Task: estimate the DFT-HSE06 result for TlPO3 (space group P-421c).
Answer: calculated VBM–CBM gap 4.6 eV

Task: estimate the DFT-r2SCAN result for Nd3ZrSb5 (space group P6_3/mcm).
Answer: mean atomic volume 28 Å³ per atom

Q: What does DFT-r2SCAN give for K2MgF4 (space group I4/mmm)?
A: The minimum optical vibrational frequency is 117 cm^-1 and the spectral width with ε′ < 0 between 30 and 330 cm⁻¹ is 18 cm^-1.

Q: What does DFT-r2SCAN give for Li2Ir (space group P6/mmm)?
A: The magnetic moment is 0.0 μ_B/atom.

Experimentally, PbCl2 (Pnma) has a formation enthalpy of -359 kJ/mol, or -1.24 eV/atom (standard enthalpy quoted from a thermochemical table).
Task: estimate the r²SCAN+rVV10 result for PbCl2 (space group Fm-3m).
Answer: E_form -1.4 eV atom⁻¹

Q: What does DFT-HSE06 give for Hg2BO3 (space group P-1)?
A: The calculated VBM–CBM gap is 2.9 eV.

Experiment gives KOs2O6 (defect pyrochlore, Fd-3m) a superconducting temperature of 10 K.
Task: estimate the anisotropic Eliashberg theory in r²SCAN result for KOs2O6 (space group Fm-3m).
Answer: superconducting transition temperature from anisotropic Eliashberg theory with the r2SCAN functional 0.0 K

Task: estimate the r²SCAN+rVV10 result for Ni3In2Se2 (space group R-3m).
Answer: ρ 7.94 g/cc, decomposition energy ΔEd (compound minus competing phases) 0 meV per atom, energy of cohesion 4.01 eV atom⁻¹ and density of states at the Fermi level 0.53 per eV per atom